First-principles data

Compound & Symmetry & Case & Theory & Remark & Result & experiment \\
\hline
Si1 Ta7 & I4/mmm, No. 139 & - & vdW-DF-cx & doubtful: it includes the strain energy of another functional's geometry & ΔH$_f$ -0.05 eV atom⁻¹ & - \\
wurtzite ZnS & P6$_3$mc, No. 186 & - & PBEsol & - & bulk modulus K 79 GPa & bulk modulus = 80 GPa (energy-dispersive x-ray diffraction in a diamond anvil cell) \\
O6 Sn1 Sr2 Zr1 & Pmm2, No. 25 & - & PBEsol & - & calculated energy band gap 2.63 eV & - \\
VSe2 & R3m & at 0.5 GPa & rev-vdW-DF2 & - & net magnetization 0.27 μB per atom & - \\
CrVO4-type GaPO$_4$ & - & constrained to the AlPO$_4$ lattice & PBEsol & - & Voigt–Reuss–Hill shear modulus 89.29 GPa; E$_{Hill}$ 224.7 GPa; Voigt-Reuss-Hill Poisson ratio ν$_{VRH}$ 0.258; longitudinal wave velocity of the polycrystalline aggregate 7.637 km s⁻¹; polycrystalline shear wave velocity 4.361 km s⁻¹ & - \\
Fe6BSi2 & P-62m & +1.5% biaxial strain in the (0001) plane & r²SCAN & - & net magnetization 1.48 μB per atom & - \\
Cd4 Hg1 Se6 Zn1 & P3m1, No. 156 & - & r²SCAN & - & Voigt–Reuss–Hill shear modulus 15.62 GPa; E$_{Hill}$ 42.65 GPa; C11 72.62 GPa; C12 43.53 GPa; C13 38.13 GPa & - \\
Al6 Mo1 Ru2 & Fmmm, No. 69 & (001) plane strained biaxially by +1% & SevenNet-l3i5 (machine-learned potential) & - & strain energy 1.651 meV/atom; average in-plane stress (tensile positive) 1.852 GPa & - \\
Co1 Rh1 Ti1 Tl1 & F-43m, No. 216 & - & r²SCAN & - & average volume per atom 15.4 Å³ per atom & - \\
Al1 In4 P4 Sb1 & R3m, No. 160 & uniaxial [0001] strain of +1%, laterally clamped & r²SCAN & - & nearest-neighbor distance averaged over all atoms 2.540 Å; min. P–1NN distance 2.371 Å; d$_{max}$ from P to its first coordination shell 2.574 Å & - \\
MgTl2CdF6 & P4/mmm & - & PET-MAD-S 1.6 (machine-learned potential) & - & ΔH$_f$ -2.68 eV atom⁻¹ & - \\
Ca1 La2 O6 Ti1 & R-3, No. 148 & constrained to the CaLa$_2$ZrO$_6$ lattice & HSE06+BSE & doubtful & binding energy of the first direct exciton 0.893 eV; spectral position of the lowest-energy bright exciton 4.174 eV; photon energy at which the absorption coefficient reaches 10 μm⁻¹ 4.082 eV; reflectance R at λ = 589 nm 14.41 %; refractive index at a wavelength of 589 nm 2.224 & - \\
Cd6 S2 Se1 Te3 & P3m1, No. 156 & +2% [0001] uniaxial strain & SOGGA11-X & - & calculated smallest direct gap 2.418 eV & - \\
Cr5 Sn2 V1 & P-4m2, No. 115 & - & r²SCAN & - & DOS within ~0.2 eV of E$_F$ 0.852 states/eV per atom & - \\
Ba1 O6 Sr1 Ti1 Zr1 & F-43m, No. 216 & +4.5% [001] uniaxial strain & PBEsol & - & average volume per atom 13.6 Å³ per atom & - \\
CsTaH6 & R-3 & - & PET-MAD-S 1.6 (machine-learned potential) & doubtful & ΔH$_f$ 0.40 eV atom⁻¹ & - \\